Computed values

At the DFT-PBEsol level, BaPd$_2$PSb (space group P4mm) (remark: doubtful) shows an electronic density of states near the Fermi level (within about 0.4 eV) of 0.427 states/eV per atom.
According to DFT (LDA), the O$_\text{N}$ defect (next to 2 Hf and 4 Ti) in ordered Hf$_{0.25}$Ti$_{0.75}$N (space group C2/m) (dopant: O, 6.25%) has an electronic density of states near the Fermi level (within about 0.4 eV) of 0.396 states/eV per atom.
At the RPBE level, Sn4SiGe3 (space group P3m1) shows an electronic density of states near the Fermi level (within about 0.4 eV) of 0.112 states/eV per atom.
At the PBE+D3(BJ) level, the Te$_\text{Se}$ defect (site 2 of 3) in ordered GeS$_{1.4}$Se$_{0.6}$ (space group P3m1) (on 1 of 12 sublattice sites) shows an electronic density of states near the Fermi level (within about 0.4 eV) of 0.168 states/eV per atom.
According to DFT-PBE, the Sn$_\text{Sb}$ defect in ordered In$_{0.5}$Ga$_{0.5}$As$_{0.5}$Sb$_{0.5}$ (space group P3m1) (+0.5% biaxial strain in the (0001) plane (indexed on the ordered cell), 11.1% Sn doping) has an electronic density of states near the Fermi level (within about 0.4 eV) of 0.163 states/eV per atom.
At the DFT-PBEsol level, the V$_\text{N}^{×}$ defect in tungsten mononitride (WN) (space group P3m1) (periodic cell with 36 atoms) shows an electronic density of states near the Fermi level (within about 0.4 eV) of 0.647 states/eV per atom.
According to DFT-PBE, L10 NiPt has an electronic density of states near the Fermi level (within about 0.4 eV) of 1.446 states/eV per atom, a spin polarisation of the electronic states near the Fermi level of -43.43 %, a max. atomic spin moment m$_s$ of 0.747 μ_B, an intraband plasma frequency ω$_p$ (isotropic average) of 6.914 eV, a basal-plane Drude plasma energy ħω_p of 7.066 eV and a Drude plasma frequency for light polarized along c of 6.599 eV. In the lab, Ni0.5Pt0.5 (alloy, Fm-3m) shows an ordered moment of 0.28 μB (for Ni, magnetic diffuse neutron scattering).
According to DFT (r2SCAN), Ag$_3$Zn$_3$CdSn intermetallic (space group Pmm2) has an electronic density of states near the Fermi level (within about 0.4 eV) of 0.283 states/eV per atom.
According to DFT-PBEsol, Hf2CSi (space group Imm2) has an electronic density of states near the Fermi level (within about 0.4 eV) of 0.651 states/eV per atom.
At the optB88-vdW level, C54 titanium disilicide shows an electronic density of states near the Fermi level (within about 0.4 eV) of 0.364 states/eV per atom.
According to revPBE, Cd6SnSb (space group P4/mmm) (remark: doubtful) has an electronic density of states near the Fermi level (within about 0.4 eV) of 0.303 states/eV per atom.
At the DFT-PBEsol level, the titanium cobalt nickel silicide Ti$_3$Co$_2$NiSi$_3$ (space group Amm2) shows an electronic density of states near the Fermi level (within about 0.4 eV) of 0.729 states/eV per atom.
According to DFT-PBEsol, ordered Hf$_{0.5}$Zr$_{0.5}$N (space group Pmma) has an electronic density of states near the Fermi level (within about 0.4 eV) of 0.250 states/eV per atom, a G$_H$ of 166.8 GPa, a VRH Young's modulus of 416.2 GPa and a Voigt-Reuss-Hill Poisson ratio ν$_{VRH}$ of 0.248.
At the DFT-PBEsol level, the Zn$_\text{Cu}$ defect in ZrCu$_2$Cd intermetallic (space group Fm$\bar{3}$m) (on 1 of 16 sublattice sites) shows an electronic density of states near the Fermi level (within about 0.4 eV) of 0.368 states/eV per atom.
At the PBE+D3 level, the B$_\text{N}$ defect in distrontium nitride (Sr$_2$N) (space group R$\bar{3}$m) (dopant: B, 14.3%) shows an electronic density of states near the Fermi level (within about 0.4 eV) of 0.518 states/eV per atom.
According to DFT-PBE, the P$_\text{Te}$ defect in WHfS$_2$Te$_2$ (space group P$\bar{6}$m2) (on 1 of 8 sublattice sites) has an electronic density of states near the Fermi level (within about 0.4 eV) of 0.406 states/eV per atom.